DFT results

DFT-PBEsol predicts that SrCaHfZrO6 (F-43m) has a me* of 0.49 mₑ. PBE+D3(BJ) gives VZrS2Se2 (P-3m1) (biaxially strained by +1.5% in the (0001) plane) a mean atomic volume of 20 Å3/atom. GFN1-xTB (tight binding) predicts that SnSi5C2 (Cm) has a density of states within about 0.2 eV of the Fermi energy of 0.201 states/eV per atom. DFT (LDA) predicts that ordered CoSi0.5Ge0.5 (P4/mmm) has a mean atomic volume of 11 Å3/atom. PET-OMat-S (machine-learned potential) gives ReMnAl2Si2 (P-4m2) (remark: not the ground state) a formation enthalpy of -0.2 eV atom⁻¹. DFT-PBE gives IrOTe (P3m1) a Debye characteristic temperature from elastic data of 123.4 K. PBE0@PBE predicts that MgO (P42/mnm) has a calculated lowest direct bandgap of 5.816 eV. Experiment gives MgO (Fm-3m) a band gap of 7.7 eV (direct, optical). SCAN predicts that 2H-WTe2 (P63/mmc) has a calculated bandgap energy of 0.9 eV. Measurements on WTe2 (Pmn21) find a band gap of 0.07 eV (nanostructure, 1 layer, micro-focus laser ARPES at 30-40 K). DFT-PBEsol predicts that Co2NiPt2CuAl6 (Pmm2) (+0.8% uniaxial strain along [001]) has a lattice parameter a of 3.089 angstrom, a lattice parameter b of 4.057 angstrom, a unit-cell parameter c of 12.23 angstrom, a ρ of 8.583 g/cc, an average nearest-neighbor distance ⟨dNN⟩ of 2.507 angstrom and a shortest Co–X distance (X in the first shell) of 2.451 angstrom. SevenNet-l3i5 (machine-learned potential) gives CSiO4 (I41md) a Hill-averaged shear modulus GH of 73.54 GPa, a Young's modulus (Voigt–Reuss–Hill average) of 193.1 GPa, a second-order elastic constant C11 of 313.9 GPa, a second-order elastic constant C12 of 74.65 GPa, a second-order elastic constant C13 of 140.7 GPa and a second-order elastic constant C33 of 212.2 GPa. MACE-MPA-0 (machine-learned potential) gives Cd2SiMoO7 (Cm) (remark: without LO-TO splitting) a highest optical phonon frequency at Γ of 879 cm^-1. DFT-PBEsol gives Hf (Fm-3m) a second-order elastic constant C44 of 66.35 GPa, a Hill-averaged Poisson ratio of 0.310, a longitudinal wave speed cL in a polycrystal of 3.540 km/s, a transverse acoustic velocity vT in polycrystalline form of 1.856 km/s and a Debye characteristic temperature from elastic data of 222.3 K. When Hf (P63/mmc) is measured, the longitudinal speed of sound is 3840 m/s, or 3.84 km/s (polycrystal) and the Debye temperature is 252 K (low-temperature value). When Hf (hcp, P63/mmc) is measured, the Poisson's ratio is 0.3 and the transverse speed of sound is 2000 m/s. PBE+D3 predicts that β-silicon nitride (P63/m) has a calculated bandgap energy of 4.2 eV. In the lab, Si3N4 (amorphous) shows a band gap of 5.0 eV (approximate value). DFT-PBEsol gives Mo7RuN8 (P-3m1) (-1% biaxial strain in the (0001) plane) a density of states within about 0.4 eV of the Fermi energy of 0.468 states/eV per atom, an E(ε) − E(0) of 4.852 meV atom⁻¹ and an average in-plane normal stress (+ tensile, − compressive) of -7.579 GPa. PW91 predicts that α-aluminum (relaxed from I4/mmm) (remark: doubtful: it includes the strain energy of another functional's geometry) has a total energy with respect to the face-centered cubic phase of -6.00 meV atom⁻¹. MACE-MPA-0 (machine-learned potential) gives dicopper tin trisulfide (Cc) (uniaxial strain ε = -2.4% along [010]) a mean atomic volume of 20 Å3/atom. Experimentally, unstrained Cu2SnS3 (Cc) has a volume of 20.11 Å³/atom (diffraction). DFT-PBEsol predicts that Au4PdIn2Sn (Pmm2) has a formation enthalpy of -0.1 eV atom⁻¹. DFT (r2SCAN) gives AuAg2Bi2 (Cmce) a mean atomic volume of 24 Å3/atom. DFT-PBE gives TiSe2O6 (P21/c) (biaxially strained by -1.5% in the (100) plane) (remark: without LO-TO splitting) a highest optical phonon frequency at Γ of 869 cm^-1. DFT-PBEsol gives a sheet of Bi3SbTe6 (+1.2% biaxial strain in its plane) an E(ε) − E(0) of 1.861 meV atom⁻¹ and an avg. in-plane σ2D (tension > 0) of 0.832 N/m. MACE-MPA-0 (machine-learned potential) predicts that MnFePtNi9 (P4mm) (biaxially strained by -1.6% in the (110) plane) has an E(ε) − E(0) of 7.469 meV atom⁻¹ and an average in-plane normal stress (+ tensile, − compressive) of -6.527 GPa. DFT-PBEsol gives GeO2 (Fm-3m) a density of states within about 0.2 eV of the Fermi energy of 0.106 states/eV per atom and a relative energy E_rel (reference: Fd-3m structure) of 443.1 meV atom⁻¹. DFT-PBEsol gives L12 PdCu3 a density of states within about 0.2 eV of the Fermi energy of 0.378 states/eV per atom. PBE+D3(BJ) predicts that TaMoS4 (P-6m2) (at 1.5 GPa) has a density of states within about 0.2 eV of the Fermi energy of 0.392 states/eV per atom. DFT-PBE gives an ultrathin sheet of ReSSe (remark: doubtful) an electron work function of 4.3 eV. DFT (LDA) predicts that an ultrathin sheet of ordered Hf0.8Zr0.2Se2 has an EA of 5.3 eV. DFT-PBE predicts that Zr2NbHfSi4 (Pm) (remark: doubtful: it includes the strain energy of another functional's geometry) has a formation enthalpy of -0.8 eV atom⁻¹. SevenNet-0 (machine-learned potential) gives Ca2SbPS6 (Fm-3m) a mean atomic volume of 23 Å3/atom. DFT (r2SCAN) gives ordered Zr0.4Ti0.6N (C2/m) (under an applied pressure of 4.5 GPa) a mean atomic volume of 10 Å3/atom. DFT-PBEsol gives Mn2SeTe (R-3m) a lattice parameter a of 3.860 angstrom, a unit-cell parameter c of 18.96 angstrom, a ρ of 6.445 g/cc, an average nearest-neighbor distance ⟨dNN⟩ of 2.684 angstrom, a shortest Se–X distance (X in the first shell) of 2.633 angstrom and a distance from selenium to the furthest atom in its first coordination sphere of 2.633 angstrom. MACE-MPA-0 (machine-learned potential) gives Co3Cu3Sn2 (Pmm2) a formation enthalpy of 0.1 eV atom⁻¹. SevenNet-0 (machine-learned potential) gives PdZnPb2O6 (R3) a Hill-averaged shear modulus GH of 37.17 GPa, a Young's modulus (Voigt–Reuss–Hill average) of 99.67 GPa, a second-order elastic constant C11 of 195.7 GPa, a second-order elastic constant C12 of 114.6 GPa, a second-order elastic constant C13 of 75.42 GPa and a second-order elastic constant C33 of 101.3 GPa.